## rocksalt SrSe [Fm3̄m]
r2SCAN meta-GGA results
mean atomic volume: 31 A^3/atom
lab value: volume = 30.23 Å³/atom (diffraction)

## trigonal Cd₂BaP₂ [P3̄m1], -2.4% (0001) biaxial strain
PBE+D3(BJ) results
mean atomic volume: 25 A^3/atom